{"formula": "monoclinic CsKAs2O4", "sg": "C2", "xc": "r²SCAN", "remark": "doubtful: two programs disagree under PBEsol", "b [angstrom]": 9.625}
{"formula": "triclinic KVOBr3Cl", "sg": "P1", "case": "+0.75% (001) biaxial strain", "xc": "r²SCAN", "b [angstrom]": 6.785, "unit-cell edge length c [angstrom]": 7.262, "D_calc [g/cm³]": 3.318, "mean nearest-neighbor separation [angstrom]": 2.279, "shortest bond length from Br to its first coordination sphere [angstrom]": 2.428, "longest Br bond length in the first coordination shell [angstrom]": 2.458}
{"formula": "orthorhombic AgCuO2", "sg": "Pmmm", "xc": "r²SCAN", "b [angstrom]": 3.345, "unit-cell edge length c [angstrom]": 5.415, "D_calc [g/cm³]": 6.610, "mean nearest-neighbor separation [angstrom]": 1.964}
{"formula": "Cu3In2", "sg": "C2/m", "xc": "GGA-PBEsol", "b [angstrom]": 4.275, "mean distance d_avg of the 12 nearest atoms from the In site [angstrom]": 2.878}
{"formula": "monoclinic C6N4", "sg": "P21/c", "measured": "b = 6.214 Å (295 K, diffraction, on the paper's own axes)", "xc": "r2SCAN+D3(BJ)", "remark": "doubtful", "b [angstrom]": 6.023}
{"formula": "monoclinic FrPtClF5", "sg": "Cm", "xc": "GGA-PBEsol", "remark": "doubtful", "b [angstrom]": 6.207}
{"formula": "monoclinic KAsF4", "sg": "C2", "case": "+1.5% (001) biaxial strain", "xc": "r²SCAN", "b [angstrom]": 4.611, "unit-cell edge length c [angstrom]": 6.062, "D_calc [g/cm³]": 3.048, "mean nearest-neighbor separation [angstrom]": 1.982, "longest As bond length in the first coordination shell [angstrom]": 1.926, "perpendicular strain ε_⊥ along the (001) normal [%]": -1.632}
{"formula": "In4SnO8", "sg": "C2/m", "case": "-2.4% uniaxial strain along [001]", "xc": "r²SCAN", "b [angstrom]": 3.351, "unit-cell edge length c [angstrom]": 10.10, "D_calc [g/cm³]": 6.261, "mean nearest-neighbor separation [angstrom]": 2.048, "shortest bond length from Sn to its first coordination sphere [angstrom]": 2.006, "longest Sn bond length in the first coordination shell [angstrom]": 2.127}